Simulation summary

| Formula | Symmetry | System | measured | Functional | Remark | Result |
|---|---|---|---|---|---|---|
| CdIn2Te2Se2 | C2 | - | - | PET-OMAD-S (machine-learned potential) | - | ΔEf -0.4 eV atom⁻¹ |
| ordered In0.25Al0.75N | P3m1 | +1% uniaxial deformation along [0001] | - | GGA-PBEsol | - | E_strain 1.057 meV/atom; σ (uniaxial, tension positive) 3.041 GPa |
| KTlInTaSe4 | I222 | - | - | HSE06 hybrid DFT | - | volume per atom 32 A^3/atom |
| SrCu5 | F-43m | - | - | PET-OMAD-S (machine-learned potential) | - | bulk elastic modulus 89 GPa |
| InGaAlSb3 | C222_1 | - | - | r2SCAN meta-GGA | - | directionally averaged hole effective mass (harmonic mean) 0.106 m0 |
| Y2Se3 | R-3c | - | - | r2SCAN meta-GGA | - | effective mass of electrons 0.88 m0 |
| L12 Ni3Fe | - | uniaxial ε_[110] = -3%, ε⊥ = 0 | - | SevenNet-0 (machine-learned potential) | - | E_strain 8.120 meV/atom; σ (uniaxial, tension positive) -8.340 GPa |
| Au3Al | P-6m2 | - | - | HSE06 hybrid DFT | - | volume per atom 17 A^3/atom |
| CsRbGeBr4 | I4mm | biaxially strained by +2% in the (110) plane | - | r2SCAN meta-GGA | without LO-TO splitting | highest Γ-point phonon frequency 128 cm-1 |
| TaTiRh4Al6 | I4/mmm | - | - | MACE-MPA-0 (machine-learned potential) | - | transverse elastic wave velocity in the polycrystal 3.392 km s⁻¹; Debye temperature from elastic wave velocities 462.1 K |
| MgCdPt2In2 | P-4m2 | - | - | HSE06 hybrid DFT | - | DOS near EF (about ±0.4 eV) 0.372 states/eV per atom; ω_max(Γ) of the simulation cell 234.1 cm-1; mixing enthalpy with respect to F-43m MgPtIn and F-43m CdPtIn -2.522 meV/atom |
| ordered Cd0.6Hg0.4Se | R3m | biaxially strained by -1% in the (10-10) plane | - | PET-OMat-S (machine-learned potential) | - | E_strain 1.169 meV/atom; average of the two in-plane principal stresses (tension taken as positive) -0.631 GPa |
| Ti5NbN6 | P-3m1 | - | - | SevenNet-l3i5 (machine-learned potential) | - | volume per atom 10 A^3/atom |
| VMoN | Imma | - | - | HSE06 hybrid DFT | - | DOS near EF (about ±0.2 eV) 0.293 states/eV per atom |
| BaS3 | P-42_1m | biaxially strained by +1% in the (001) plane | unstrained BaS3 (P21212): volume = 24.16 Å³/atom (diffraction) | HSE06 hybrid DFT | - | volume per atom 25 A^3/atom |
| MgHg3SeTe3 | R3m | - | - | r2SCAN meta-GGA | - | volume per atom 33 A^3/atom |